First-principles data

With GGA-PBE, we obtain for Mg$_4$SnN$_4$ (space group P$\bar{4}$3m) a calculated band gap of 0.51 eV. With HSE06@PBE, we obtain for NaBiS2 (space group Fdd2) a calculated band gap of 1.72 eV. In the lab, NaBiS2 (alloy, Fm-3m) shows a band gap of 1.4 eV (nanostructure, optical absorption). With HSE, we obtain for TiO$_2$ (titanium dioxide) (space group P4$_2$/nmc) a calculated band gap of 3.91 eV. As measured, TiO2 (TiO2(B)) has a band gap of 3.0 eV (n-type). Calculations on cubic barium fluoride (space group Fm$\bar{3}$m) (ε$_{biax}$ = -2% in the (110) plane) with GGA-PBE yield a calculated band gap of 6.64 eV. In the lab, unstrained BaF2 (cubic fluorite, Fm-3m) shows a band gap of 11.0 eV. With GGA-PBEsol, we obtain for rock salt vanadium carbide (space group Fm$\bar{3}$m) (ε$_{biax}$ = -0.8% in the (001) plane) a calculated band gap of 0.00 eV. As measured, unstrained VC (NaCl type, Fm-3m) has a band gap of 0 eV (a metal, no gap). Calculations on brannerite-type zinc metavanadate (space group C2/m) with GGA-PBE yield a calculated band gap of 2.18 eV. As measured, it has a band gap of 2.09 eV (powder, diffuse reflectance). Calculations on cubic Y2O3 (space group Ia-3) with HSE06@PBE yield a calculated band gap of 5.78 eV. Measurements on it find a band gap of 5.5 eV. Calculations on alpha-NaOH (space group Cmcm) (at 3 GPa) with HSE06@PBE yield a calculated band gap of 4.97 eV. With PBE+D3, we obtain for Al2B2N3P (space group P3m1) a calculated band gap of 0.00 eV. Calculations on MgHfZr$_2$ (space group Pmm2) (at a pressure of 8 GPa) with SCAN yield a calculated band gap of 0.00 eV. With GGA-PBEsol, we obtain for PtWSe$_4$ (space group P3m1) a calculated band gap of 0.00 eV. Calculations on TlPbI$_3$ (thallium lead iodide) (space group Pm$\bar{3}$m) with HSEsol yield a calculated band gap of 1.84 eV. When TlPbI3 (Cmcm) is measured, the band gap is 2.3 eV.